DFT results

MACE-MPA-0 (machine-learned potential) predicts that Nb2CSb MAX phase in P63/mmc, hexagonal has a C44 of 90.28 GPa, a Poisson's ratio ν_H in the Hill approximation of 0.323, a v_L (polycrystal) of 6.027 km/s, an isotropic aggregate V_S of 3.080 km/s and a Debye temperature from elastic constants of 406.8 K. As measured, PdSe2O5 (C2/c) has a volume of 14.49 Å³/atom (193 K, diffraction). rev-vdW-DF2 gives PdSe2O5 in C2/c an average volume per atom of 14.5 Å³ per atom. As measured, Si0.5Ge0.5 (alloy, amorphous) has an optical gap of 1.43 eV (film, hydrogenated a-Si,Ge:H, about 50 at.% Ge, magnetron sputtered, Tauc plot). PBEsol predicts that hexagonal SiGe in P-6m2, hexagonal ((10-10)-plane biaxial strain: -1%) (remark: doubtful: the gap is so narrow that the bands may be crossed or inverted) has a calculated band gap of 0.14 eV. PBE+D3(BJ) predicts that orthorhombic BaI2 has a calculated direct gap E_g,dir of 3.533 eV. PBE+U predicts that tetragonal CrReSr3O7 in I4mm, tetragonal has a formation energy of -2.73 eV atom⁻¹. rev-vdW-DF2 gives orthorhombic Mo3WS8 in Cmcm, orthorhombic an average volume per atom of 17.9 Å³ per atom. LAK predicts that a freestanding sheet of WS2 has an average in-plane Young's modulus Y_2D of 143.1 N/m. rigid-ion Morse (force field) gives ZrO2 in Pca21 (-3% biaxial strain in the (001) plane) a strain energy of 42.18 meV per atom and an average in-plane stress (σ_xx + σ_yy)/2 (tensile > 0) of -20.50 GPa. Experimentally, CuS (P63/mmc) has a volume of 16.82 Å³/atom (55 K, diffraction). PBE predicts that CuS in P63mc has an average volume per atom of 17.9 Å³ per atom. PBEsol predicts that rhombohedral PbBaS2 in R-3m, rhombohedral (-3% strain along the [11-20] axis, no transverse cell relaxation) has a calculated band gap of 1.68 eV. rVV10 gives a sheet of W2MoS6 (-0.5% biaxial strain in its plane) a CBM depth below vacuum of 3.96 eV. PET-OMat-S (machine-learned potential) predicts that monoclinic RhRu3Mo2W2 in Pm, monoclinic (uniaxial strain ∥ [100]: -2.4%) has an average volume per atom of 14.8 Å³ per atom. vdW-DF predicts that trigonal Hf2S2SeTe in P3m1, trigonal (lattice fixed to that of Mo2S2SeTe) has a density of states within about 0.2 eV of the Fermi energy of 0.648 states/eV per atom. r2SCAN predicts that tetragonal TiAlPbLaO6 in P42/mmc, tetragonal ((001)-plane biaxial strain: -2%) has a calculated direct gap E_g,dir of 2.537 eV. HSE06@PBE gives Ge3Si13 in Cm (+0.8% biaxial strain in the (001) plane) a calculated direct gap E_g,dir of 1.424 eV. optB88-vdW gives monoclinic Zr3HfO8 in P2, monoclinic a harmonic mean of the directional hole effective masses of 2.207 m_e. PBE predicts that orthorhombic Al4P3N in Amm2, orthorhombic has a K_0 of 93 GPa. LDA predicts that orthorhombic MoMnO4 in Cmmm, orthorhombic ((010)-plane biaxial strain: +1%) has a magnetization M of 0.37 μB per atom. HSE06@PBE gives a freestanding sheet of SnCd5O6 (remark: doubtful) a valence band maximum below the vacuum level of 5.04 eV. rev-vdW-DF2 predicts that trigonal VHfS4 in P-3m1, trigonal has a maximum atom-resolved spin moment of 1.078 Bohr magnetons. PBE+U predicts that monoclinic MnCdGeO5 in C2/c, monoclinic has a magnetization M of 0.38 μB per atom. PBE gives tetragonal PbAgLiN2 in P-4m2, tetragonal a C44 of 16.63 GPa, a Poisson's ratio ν_H in the Hill approximation of 0.329, a v_L (polycrystal) of 3.775 km/s, an isotropic aggregate V_S of 1.905 km/s and a Debye temperature from elastic constants of 253.0 K. PBEsol predicts that orthorhombic Au2CsBr3 in Cmcm, orthorhombic has a calculated direct gap E_g,dir of 1.406 eV. rev-vdW-DF2 predicts that Ge2SbAuTe5 in P3m1 (+2% biaxial strain in the (0001) plane, other dimensions held) has a calculated band gap of 0.00 eV. LDA+U gives monoclinic Zn4MgCaAs4 in P2/m, monoclinic ((001)-plane biaxial strain: -1.2%) an average volume per atom of 18.2 Å³ per atom. PBE predicts that rhombohedral Al3Zn2Fe in R-3c, rhombohedral has a magnetization M of 0.08 μB per atom. PBEsol predicts that cubic SrSe in Fm-3m, cubic has a harmonic mean of the directional hole effective masses of 0.394 m_e. Measurements on unstrained ZnSiO3 (C2/c) find a volume of 11.05 Å³/atom (diffraction). PBE gives rhombohedral ZnSiO3 in R32, rhombohedral ((0001)-plane biaxial strain: -1%) an average volume per atom of 9.1 Å³ per atom. GFN1-xTB (tight binding) predicts that rhombohedral WTi4C5 in R-3m, rhombohedral (uniaxial strain ∥ [0001]: +2%) has a strain energy of 4.006 meV per atom and a uniaxial stress (+ tensile, − compressive) of 6.530 GPa. PBE+D3(BJ) gives monoclinic BiSbTe3 in P21/m, monoclinic a lattice parameter a of 7.482 Å, a unit-cell edge length b of 4.308 Å, a length of lattice vector c of 10.48 Å, a volumetric mass density of 7.209 g/cm^3, an average distance from each atom to its closest neighbor of 3.021 Å and a lattice angle β of the conventional cell of 103.2 °. PBE predicts that HfZrO4 in I41md has a calculated direct gap E_g,dir of 3.853 eV. MACE-MPA-0 (machine-learned potential) predicts that hexagonal Sn3CuAg2 in P63/mmc, hexagonal has a lowest optical phonon frequency at Γ (imaginary shown as negative) of 31.04 cm^-1.